DFT results

Mg3N2 (space group Ia-3) was studied in evGW0 from r2SCAN, where its evGW0 direct band gap equals 3.44 eV. When Mg3N2 (Ia-3) is measured, the band gap is 2.8 eV (anti-bixbyite).
Mg₄ZnSe₅ (space group Cmc2₁, #36) was studied in evGW0 from r2SCAN, where its evGW0 direct band gap equals 4.38 eV.
Within evGW0 from r2SCAN, orthorhombic Sr2Si (space group Pnma) is found to have an evGW0 direct band gap of 0.99 eV.
Within evGW0 from r2SCAN, titanium(IV) carbonate (space group Pa3̄, #205) is found to have an evGW0 direct band gap of 4.99 eV.
MgZnO₂ (space group P3m1, #156) was studied in evGW0 from r2SCAN, where its evGW0 direct band gap equals 4.70 eV. Experiment gives MgZnO2 (alloy, P63mc) a band gap of 4.5 eV (film).
Within evGW0 from r2SCAN, MgGa₂SnN₄ (space group I4̄2m, #121) is found to have an evGW0 direct band gap of 2.74 eV.
Within evGW0 from r2SCAN, chalcopyrite MgSnAs₂ (space group I4̄2d, #122) is found to have an evGW0 direct band gap of 1.50 eV.
Within evGW0 from r2SCAN, GaSnO₃ (space group P3̄1m, #162) is found to have an evGW0 direct band gap of 3.67 eV.
chalcopyrite lithium indium ditelluride was studied in evGW0 from r2SCAN, where its evGW0 direct band gap equals 2.81 eV. In the lab, LiInTe2 (I-42d) shows a band gap of 1.46 eV (chalcopyrite).
GaGeO₃ (space group P3̄1m, #162) was studied in evGW0 from r2SCAN, where its evGW0 direct band gap equals 5.06 eV.
Within evGW0 from r2SCAN, C₄N₄Te (space group P2₁2₁2₁, #19) is found to have an evGW0 direct band gap of 4.12 eV.
Within evGW0 from r2SCAN, Ca₂CdAs₂ (space group Cmc2₁, #36) is found to have an evGW0 direct band gap of 1.88 eV. Measurements on it find a band gap of 1.0 eV (UV/vis absorption).